According to DFT (r2SCAN), cubic dipotassium sodium aluminum hexafluoride [Fm-3m] ((111)-plane biaxial strain: +1%) (remark: doubtful) has a m_h* (harmonic average over directions) of 3.738 m_0.
According to rSCAN, orthorhombic PbCdSe2 [Pmn21] has an electron effective mass m* of 1.02 m_0.
At the DFT (PBE) level, orthorhombic lithium metagermanate [Cmc21] shows a longest O–X distance (X = first-shell neighbor) of 1.967 angstrom.
According to PBE+D3(BJ), Cd2PCl [P3m1] has a V/N of 28 Å³/atom.
According to DFT (PBE), tetragonal HfZrGe2O8 [I-4] has a lattice parameter a of 4.912 angstrom, a lattice parameter c of 10.65 angstrom, a density ρ of 7.021 g/cm3, an average distance from each atom to its closest neighbor of 1.862 angstrom, a shortest Ge–X distance (X in the first shell) of 1.804 angstrom and a longest Ge–X distance (X = first-shell neighbor) of 1.806 angstrom.
According to MACE-MPA-0+D3(BJ) (machine-learned potential), CsBaI3 [Pnma] has a V/N of 48 Å³/atom.
Measurements on CdTiO3 (R-3) find a static permittivity of 20 (powder, along c, infrared reflectance). According to DFT (LDA), ilmenite cadmium metatitanate has a static ε_r of 21.
According to DFT (PBEsol), trigonal Pt4CuAl3 [P3m1] has a theoretical electronic band gap of 0.0 eV.
At the DFT (PBEsol) level, TaNbC [P3m1] (-3% biaxial strain in the (11-20) plane) shows a perpendicular strain ε_⊥ along the (11-20) normal of 2.147 %.
According to SevenNet-0 (machine-learned potential), monoclinic Mg3CdZn4O8 [Pm] (+2.4% (001) biaxial strain, out-of-plane dimension fixed) has a strain energy per atom of 11.74 meV/atom and an average in-plane normal stress (+ tensile, − compressive) of 5.803 GPa.
At the rev-vdW-DF2 level, rhombohedral GeVCSn [R3m] (P = 8 GPa) shows a V/N of 16 Å³/atom.
According to PBE+D3(BJ), trigonal ordered SnS1.5Se0.5 [P3m1] has a lattice parameter a of 3.710 angstrom, a lattice parameter c of 11.72 angstrom, a density ρ of 4.903 g/cm3, an average distance from each atom to its closest neighbor of 2.612 angstrom, a shortest Se–X distance (X in the first shell) of 2.691 angstrom and a longest Se–X distance (X = first-shell neighbor) of 2.691 angstrom.
According to RPBE, Sn2PbSi [R3m] (on the lattice of Sn2GeSi) has an electronic density of states near the Fermi level (within about 0.2 eV) of 0.089 states/eV per atom.
According to optB88-vdW, KInPI [R3m] (remark: doubtful) has an electron effective mass m* of 0.13 m_0.
At the MACE-MPA-0 (machine-learned potential) level, tetragonal Cu2Mn2AsSb [P4mm] (remark: not the ground state) shows a V/N of 16 Å³/atom.
At the DFT (PBEsol) level, monoclinic AgIn [C2/m] shows a Voigt-Reuss-Hill Poisson ratio ν_VRH of 0.423, a v_L (polycrystal) of 3.013 km s⁻¹, a transverse sound velocity v_t of the polycrystalline aggregate of 1.098 km s⁻¹ and a Debye temperature from elastic wave velocities of 136.6 K.